Computed values

r²SCAN gives CdZn5S6 in No. 156 a calculated smallest direct gap of 2.133 eV.
LDA predicts that CoNi3GeSi3 in Pm (+2% biaxial strain in the (010) plane) has a density of states within about 0.2 eV of the Fermi level of 0.288 states/eV per atom, an energy relative to the unstrained cell of 3.094 meV/atom and a mean in-plane stress, positive in tension of 1.993 GPa.
In the lab, unstrained SiC (8H, P63mc) shows a band gap of 2.86 eV (indirect, exciton gap). HSE06@PBE gives 8H-SiC in P63mc (-1.5% biaxial strain in the (0001) plane) a calculated band gap of 2.63 eV.
Experimentally, DyCrO3 (Pnma) has a volume of 11.01 Å³/atom (diffraction). PBE+U predicts that DyCrO3 in No. 62 has a volume of 11.4 Å³/atom.
LDA predicts that Sr2TiSnO6 in No. 123 (at a pressure of 16 GPa) has a change in volume of -7.057 %.
Stillinger-Weber (force field) gives Cd6S5Se in No. 8 (+2% (001) biaxial strain) an energy relative to the unstrained cell of 7.412 meV/atom and a mean in-plane stress, positive in tension of 2.311 GPa.
PBE gives Li4NiPdAs4 in No. 12 (-1% (001) biaxial strain) a density of states within about 0.2 eV of the Fermi level of 0.192 states/eV per atom.
PBEsol predicts that ZrTaCSi in No. 160 has a volume of 14.7 Å³/atom.